DFT results

formula; space group; system; theory; remark; result; experiment
Ti-Fe-Zn-Cd compound Ti₈Fe₂ZnCd; I4/mmm, No. 139; uniaxial strain ε = +1.5% along [001]; PBEsol; -; calculated band gap 0.00 eV; -
Ga₄C₂SSe; I-4, No. 82; -; PET-OMAD-S (machine-learned potential); -; formation energy -0.13 eV/atom; -
InAl3P2As2; Pmm2; -; PBEsol; -; "lowest optical phonon at the zone centre (negative if imaginary) 61.01 cm⁻¹; mean lattice thermal conductivity at 300 K 22.35 W/(m K); mean lattice thermal conductivity at 300 K with a single isotope of each element 22.38 W/(m K)"; -
Mo-W compound Mo₃W₅; Pmm2, No. 25; -; r²SCAN; -; calculated band gap 0.00 eV; -
In₃GaS₃Se₃; R3, No. 146; -; r²SCAN; -; "shear modulus (Hill average) 21.86 GPa; Young's modulus (Hill average) 59.77 GPa; elastic constant C11 116.8 GPa; elastic constant C12 71.34 GPa; elastic constant C13 47.10 GPa; elastic constant C33 112.9 GPa"; -
KVBrCl₅; Imm2, No. 44; -; LDA; doubtful: the gap is so narrow that the bands may be inverted; mean electron effective mass 1.27 m_e; -
RbSc₂Cl₇ (rubidium scandium chloride); Cmmm, No. 65; (001)-plane biaxial strain: +3%, cell clamped out of plane; r²SCAN; -; "mean distance to the nearest neighbour 2.680 Å; shortest distance from Rb to its first shell of neighbours 3.542 Å; longest distance from Rb to its first shell of neighbours 3.542 Å"; -
KSeAsS; Cc, No. 9; -; PBE0; -; calculated band gap 2.98 eV; -
silver aluminium sulfide (AgAlS₂); R-3m, No. 166; -; HISS; -; calculated smallest direct gap 3.720 eV; AgAlS2 (I-42d): band gap 3.13 eV (single crystal, room-temperature gap)
TiVWN₃ (titanium vanadium tungsten nitride); P-6, No. 174; -; RPA@r2SCAN; -; formation energy -1.10 eV/atom; -
Ba₂AuSb (barium gold antimonide); Fm-3m, No. 225; (001)-plane biaxial strain: +4.5%, cell clamped out of plane; PBEsol; -; "energy relative to the unstrained cell 33.73 meV/atom; mean in-plane stress, positive in tension 3.395 GPa"; -
Bi₂S₂BrI; Pmm2, No. 25; -; SG4; doubtful: it includes the strain energy of another functional's geometry; formation energy -0.51 eV/atom; -